Simulation summary

Within DFT-HSE06, K$_{3}$GeSe$_{3}$ [C2/m] is found to have a theoretical bandgap energy of 2.83 eV.
Within DSH, BaCaBiBr [R$\bar{3}$m] is found to have a theoretical bandgap energy of 2.82 eV.
CaMo2O4 [I41/amd] was studied in r2SCANh, where its theoretical bandgap energy equals 2.13 eV.
GeSnSTe [C2/m] was studied in r2SCAN+SOC, where its theoretical bandgap energy equals 0.00 eV.
Within DD-r2SCANH, YBiO4 [C2/c] is found to have a theoretical bandgap energy of 2.71 eV.
Within DFT-HSE06, ScZrRuCu [F$\bar{4}$3m] (in the unit cell of ScZrRuIr) is found to have a theoretical bandgap energy of 0.00 eV.
Al$_{3}$As$_{2}$Sb [P3m1] was studied in DFT-HSE06, where its theoretical bandgap energy equals 1.36 eV.
Within optB88-vdW, K2Tl3InI6 [C2] is found to have a theoretical bandgap energy of 2.44 eV.
Within DFT-HSE06, BeCd$_{2}$ZnTe$_{4}$ [R3m] is found to have a theoretical bandgap energy of 1.92 eV.
Sr$_{2}$AuP [Fm$\bar{3}$m] was studied in B1WC, where its theoretical bandgap energy equals 1.09 eV.
Within DFT-r2SCAN, InGaTe$_{2}$ [P4/mmm] (at a pressure of 6 GPa) is found to have a theoretical bandgap energy of 0.00 eV.
CdSiP$_{2}$ chalcopyrite was studied in DFT (LDA), where its theoretical bandgap energy equals 1.20 eV. In experiments on it, the band gap is 2.2 eV.
Within r2SCAN+rVV10, Fr$_{2}$LiTl$_{3}$Cl$_{6}$ [Amm2] is found to have a theoretical bandgap energy of 3.22 eV.
Mg$_{3}$HgS$_{4}$ [Cmmm] was studied in WC, where its theoretical bandgap energy equals 0.21 eV.
HgTe [P4$_{2}$/mnm] was studied in PBEsol+D3(BJ), where its theoretical bandgap energy equals 0.00 eV. Experimentally, HgTe (phase not stated) has a band gap of 0.0 eV (zero-gap material).
CsZnAs [P63/mmc] was studied in DFT-PBEsol, where its theoretical bandgap energy equals 0.35 eV.
Within DFT-HSE06, Ba2AuO2F [R-3m] (on the lattice of Ba2AgO2F) is found to have a theoretical bandgap energy of 3.76 eV.
FeAuF$_{6}$ [R$\bar{3}$] (ε$_{biax}$ = +0.8% in the (10$\bar{1}$0) plane) was studied in DFT-HSE06, where its theoretical bandgap energy equals 2.56 eV.
Sr$_{2}$Zn$_{3}$Ge [R$\bar{3}$m] was studied in rMS-RPBEl, where its theoretical bandgap energy equals 0.00 eV.
Within DFT-HSE06, Mg$_{2}$ScWO$_{6}$ [C2/m] is found to have a theoretical bandgap energy of 0.00 eV.
Ba$_{2}$TlTaO$_{6}$ [Fm$\bar{3}$m] (uniaxial ε_[001] = +1.6%, ε$_{⊥}$ = 0) was studied in r2SCANh, where its theoretical bandgap energy equals 3.63 eV.
Au$_{3}$Al$_{2}$ [I4/mmm] was studied in DFT-HSE06, where its theoretical bandgap energy equals 0.00 eV.
AlBN$_{2}$ [Cm] (ε$_{biax}$ = +0.5% in the (010) plane) was studied in DFT-HSE06, where its theoretical bandgap energy equals 3.54 eV.
Within r2SCAN0, delafossite ScCuO2 [R-3m] (+0.5% biaxial strain in the (11-20) plane) is found to have a theoretical bandgap energy of 4.61 eV. When unstrained ScCuO2 (3-layer polytype, R-3m) is measured, the optical gap is 3.88 eV (powder, UV-vis absorption spectra).